Simulation summary

When CMoN2Nb2 (P-6m2) is calculated with MACE-MPA-0 (machine-learned potential), the elastic stiffness coefficient c44 is 68.44 GPa, the ν_H is 0.353, the longitudinal wave velocity of the polycrystalline aggregate is 7.538 km/s, the isotropic aggregate V_S is 3.592 km/s and the Debye temperature derived from elastic moduli is 543.0 K.
When Al8CuNiTa2 (P4/mmm) is calculated with SevenNet-l3i5 (machine-learned potential), the elastic stiffness coefficient c44 is 60.03 GPa.
When Nb7Pt6 (R-3m) is calculated with SevenNet-0 (machine-learned potential), the elastic stiffness coefficient c44 is 7.11 GPa and the ν_H is 0.443.
We ran PET-OMat-S (machine-learned potential) on Ge13Pb3 (P3m1) and found that its elastic stiffness coefficient c44 is 22.57 GPa.
When ScIn4GaN6 (P3m1) is calculated with SevenNet-0 (machine-learned potential), the elastic stiffness coefficient c44 is 45.45 GPa, the ν_H is 0.327, the longitudinal wave velocity of the polycrystalline aggregate is 5.592 km/s, the isotropic aggregate V_S is 2.834 km/s and the Debye temperature derived from elastic moduli is 382.6 K.
We ran PET-OMat-S (machine-learned potential) on VW2Ge3Si3 (I4mm) and found that its elastic stiffness coefficient c44 is 148.0 GPa, its ν_H is 0.196, its longitudinal wave velocity of the polycrystalline aggregate is 6.167 km/s, its isotropic aggregate V_S is 3.792 km/s and its Debye temperature derived from elastic moduli is 513.4 K.
We ran r2SCAN meta-GGA on Ru (Fm-3m) and found that its elastic stiffness coefficient c44 is 258.2 GPa, its ν_H is 0.254, its longitudinal wave velocity of the polycrystalline aggregate is 6.913 km/s, its isotropic aggregate V_S is 3.967 km/s and its Debye temperature derived from elastic moduli is 550.2 K. When Ru (P63/mmc) is measured, the longitudinal speed of sound is 6728 m/s (polycrystal, 293 K) and the transverse speed of sound is 3.93 km/s (single crystal, 295 K). When Ru (hcp, P63/mmc) is measured, the Poisson's ratio is 0.25. When Ru (hexagonal, P63/mmc) is measured, the Debye temperature is 600 K.
When C5Mo3Ta2 (P-6m2) is calculated with SevenNet-l3i5 (machine-learned potential), the elastic stiffness coefficient c44 is 144.1 GPa.
When AgInNa2P2 (P-4m2) is calculated with DFT (PBE) (remark: doubtful), the elastic stiffness coefficient c44 is 13.80 GPa, the ν_H is 0.346, the longitudinal wave velocity of the polycrystalline aggregate is 3.808 km/s, the isotropic aggregate V_S is 1.847 km/s and the Debye temperature derived from elastic moduli is 221.1 K.
We ran PET-OMat-S (machine-learned potential) on ordered Hf0.5Zr0.5N (P4/mmm) and found that its elastic stiffness coefficient c44 is 102.0 GPa, its ν_H is 0.274, its longitudinal wave velocity of the polycrystalline aggregate is 6.374 km/s, its isotropic aggregate V_S is 3.559 km/s and its Debye temperature derived from elastic moduli is 516.8 K.
When AgCo (P-6m2) is calculated with SevenNet-l3i5 (machine-learned potential), the elastic stiffness coefficient c44 is 33.92 GPa.
We ran DFT (PBEsol) on simple cubic Bi (Pm-3m) and found that its elastic stiffness coefficient c44 is 4.62 GPa and its ν_H is 0.351. In the lab, Bi (R-3m) shows a Poisson's ratio of 0.33 (293 K, isotropic solid).
We ran PET-OMat-S (machine-learned potential) on Y3AlIn2N6 (P31m) and found that its elastic stiffness coefficient c44 is 51.64 GPa, its ν_H is 0.331, its longitudinal wave velocity of the polycrystalline aggregate is 5.845 km/s, its isotropic aggregate V_S is 2.941 km/s and its Debye temperature derived from elastic moduli is 388.5 K.
We ran DFT (PBEsol) on GaAlBi2 (P-4m2) (remark: doubtful) and found that its elastic stiffness coefficient c44 is 21.09 GPa, its ν_H is 0.308, its longitudinal wave velocity of the polycrystalline aggregate is 3.167 km/s, its isotropic aggregate V_S is 1.667 km/s and its Debye temperature derived from elastic moduli is 175.0 K.
When ordered Cd0.2Mg0.8S (R3m) is calculated with MACE-MPA-0 (machine-learned potential), the elastic stiffness coefficient c44 is 15.57 GPa.
We ran MEAM (force field) on MnFe2Ni3 (P4/mmm) and found that its elastic stiffness coefficient c44 is 75.93 GPa.
When FeMnW2 (P4/mmm) is calculated with PET-OMat-S (machine-learned potential), the elastic stiffness coefficient c44 is 103.5 GPa, the ν_H is 0.388, the longitudinal wave velocity of the polycrystalline aggregate is 4.590 km/s, the isotropic aggregate V_S is 1.964 km/s and the Debye temperature derived from elastic moduli is 277.1 K.
We ran optB88-vdW on NaCl-type BiSc and found that its elastic stiffness coefficient c44 is 23.36 GPa.
We ran AM05 on 2H-Ge (remark: doubtful) and found that its elastic stiffness coefficient c44 is 36.92 GPa, its ν_H is 0.213, its Vickers hardness H_V from an empirical formula is 7.030 GPa, its longitudinal wave velocity of the polycrystalline aggregate is 4.954 km/s, its isotropic aggregate V_S is 2.993 km/s and its Debye temperature derived from elastic moduli is 345.4 K. Measurements on Ge (Fd-3m) find a microindentation hardness of 800 kgf/mm², or 7.85 GPa (single crystal), a longitudinal speed of sound of 5.41 km/s and a Debye temperature of 360 K (approximate value). Measurements on Ge (cubic, Fd-3m) find a transverse speed of sound of 3.207 km/s (0 K). Measurements on Ge (phase not stated) find a Poisson's ratio of 0.279 (73 to 420 K).
When ScAl5N6 (R3) is calculated with SevenNet-l3i5+D3(BJ) (machine-learned potential), the elastic stiffness coefficient c44 is 102.3 GPa, the ν_H is 0.284, the longitudinal wave velocity of the polycrystalline aggregate is 9.604 km/s, the isotropic aggregate V_S is 5.273 km/s and the Debye temperature derived from elastic moduli is 788.3 K.
We ran PET-MAD-S 1.6 (machine-learned potential) on ordered HgS0.75Te0.25 (P3m1) and found that its elastic stiffness coefficient c44 is 10.90 GPa, its ν_H is 0.373, its longitudinal wave velocity of the polycrystalline aggregate is 2.978 km/s, its isotropic aggregate V_S is 1.340 km/s and its Debye temperature derived from elastic moduli is 147.7 K.
We ran SevenNet-l3i5 (machine-learned potential) on AsBrHgZn (P3m1) and found that its elastic stiffness coefficient c44 is 4.31 GPa, its ν_H is 0.291, its longitudinal wave velocity of the polycrystalline aggregate is 2.092 km/s, its isotropic aggregate V_S is 1.135 km/s and its Debye temperature derived from elastic moduli is 122.9 K.
We ran PET-MAD-S 1.6 (machine-learned potential) on CN3Nb2Sc2 (R-3m) and found that its elastic stiffness coefficient c44 is 147.6 GPa.
We ran PET-OMat-S (machine-learned potential) on C3MoSi2 (P3m1) and found that its elastic stiffness coefficient c44 is 46.80 GPa.
We ran DFT (PBEsol) on RbGaTe2 (P63/mmc) and found that its elastic stiffness coefficient c44 is 12.52 GPa.
We ran SevenNet-0 (machine-learned potential) on N3VW2 (P-6m2) and found that its elastic stiffness coefficient c44 is 53.49 GPa, its ν_H is 0.371, its longitudinal wave velocity of the polycrystalline aggregate is 5.909 km/s, its isotropic aggregate V_S is 2.675 km/s and its Debye temperature derived from elastic moduli is 417.4 K.
When LiPd (Pm-3m) (on the lattice of MgPd) is calculated with DFT-LDA, the elastic stiffness coefficient c44 is 31.09 GPa and the ν_H is 0.266.
When CuNi2Ru (R3m) is calculated with MACE-MPA-0 (machine-learned potential), the elastic stiffness coefficient c44 is 82.01 GPa, the ν_H is 0.309, the longitudinal wave velocity of the polycrystalline aggregate is 5.798 km/s, the isotropic aggregate V_S is 3.048 km/s and the Debye temperature derived from elastic moduli is 442.1 K.
When 6H-CSi is calculated with Tersoff (force field), the elastic stiffness coefficient c44 is 159.7 GPa, the ν_H is 0.180, the Vickers hardness H_V from an empirical formula is 27.50 GPa, the longitudinal wave velocity of the polycrystalline aggregate is 12.05 km/s, the isotropic aggregate V_S is 7.527 km/s and the Debye temperature derived from elastic moduli is 1133 K. Measurements on it find a C44 of 163 GPa (6H), a Poisson's ratio of 0.16 (α (mainly 6H), ceramic, pressureless sintered with B, residual graphite, density 3.163 g/cm3, ultrasonic wave speeds), a Vickers hardness of 25.6 GPa (6H with 29% 4H, ceramic, 298 K, hot pressed at 2200 C with 0.5 wt% B4C and 2 wt% C, density 3.20 g/cm3), a longitudinal speed of sound of 13300 m/s (6H, 300 K, ultrasonic resonance) and a Debye temperature of 1200 K (6H, 300 K). Measurements on CSi (phase not stated) find a transverse speed of sound of 7.43 km/s (ultrasonic).
When AlO6Sc3 (R3) is calculated with MACE-MPA-0 (machine-learned potential), the elastic stiffness coefficient c44 is 90.75 GPa, the ν_H is 0.284, the longitudinal wave velocity of the polycrystalline aggregate is 8.767 km/s, the isotropic aggregate V_S is 4.816 km/s and the Debye temperature derived from elastic moduli is 717.4 K.
When YGaN2 (R-3m) is calculated with AM05 (remark: doubtful: the cell is unstable against strain in DFT), the elastic stiffness coefficient c44 is 65.20 GPa, the ν_H is 0.353, the longitudinal wave velocity of the polycrystalline aggregate is 6.316 km/s, the isotropic aggregate V_S is 3.010 km/s and the Debye temperature derived from elastic moduli is 441.4 K.
We ran SevenNet-l3i5 (machine-learned potential) on GaN3Sc2 (P-3m1) (on the lattice of Sc2AlN3) and found that its elastic stiffness coefficient c44 is 83.40 GPa, its ν_H is 0.310, its longitudinal wave velocity of the polycrystalline aggregate is 8.300 km/s, its isotropic aggregate V_S is 4.357 km/s and its Debye temperature derived from elastic moduli is 663.5 K.